compound; space group; case; theory; remark; ionization potential [eV]; expt.
Sn2SSe; R-3m; (11-20) surface, 8.4 Å film; GGA-PBE; -; 4.6; -
thortveitite-type Sc2Si2O7; -; (1 1 0) facet, film thickness 15.4 Å; GGA-PBE; -; 7.2; -
ZnTe; F-43m; (110) surface, 13.1 Å film; r²SCAN; -; 5.4; ionisation energy = 5.75 eV ((110) face)
beta-Si3N4; -; (0001) facet, film thickness 4.4 Å; SCAN; -; 6.1; -
orthorhombic CdBiS2Cl; Pnma; (0 0 1) facet, film thickness 12.5 Å; LDA; -; 5.3; -
Sb4S3Se3; P2/m; sheet, 1 layer; HSE06@PBE; -; 5.7; -
trigonal BaCd2P2; P-3m1; (11-20) facet, film thickness 6.7 Å; r²SCAN; -; 3.9; -
wurtzite CdSe; P63mc; (10-10) surface, 11.2 Å film; rSCAN; -; 6.0; CdSe (P63mc): ionisation energy = 6.65 eV
monoclinic InGaAlN3; Cm; (0 1 0) facet, film thickness 8.1 Å; GGA-PBE; -; 5.4; -
rhombohedral InAlCTe; R3m; (11-20) facet, film thickness 3.6 Å; GGA-PBE; -; 4.9; -
rutile HfO2; -; (0 0 1) facet, film thickness 14.6 Å; GGA-PBE; -; 5.6; -
rhombohedral PbSnSTe; R3m; (11-20) facet, film thickness 6.5 Å; LDA; -; 4.6; -
monoclinic SnPtS2Se2; C2/m; ultrathin sheet, 1 layer thick; r²SCAN+rVV10; -; 6.3; -
Hf3Se4STe; -; sheet; GGA-PBE; -; 5.4; -
GaTe; -; neutral antisite Ga on the Te sublattice (Ga_Te) in a sheet, 36-atom host supercell; HSEsol; doubtful: the k-mesh, or the interpolation on it, may be too coarse; 5.2; -
rhombohedral Pb4S3Se; R-3m; (11-20) facet, film thickness 8.4 Å; GGA-PBEsol; -; 4.6; -